PbLuLi [Pnma, No. 62]; r2SCAN; formation energy per atom: -0.57 eV atom⁻¹
TiS [R-3m]; PBE; magnetization M: 0.00 Bohr magnetons per atom
BaNiO2 [Cmcm]; r²SCAN+U; volume: 17.4 Å3/atom; vs measured: volume = 15.58 Å³/atom (diffraction)
PbS2O7 [C2/c, No. 15]; r²SCAN+rVV10; magnetization M: 0.00 Bohr magnetons per atom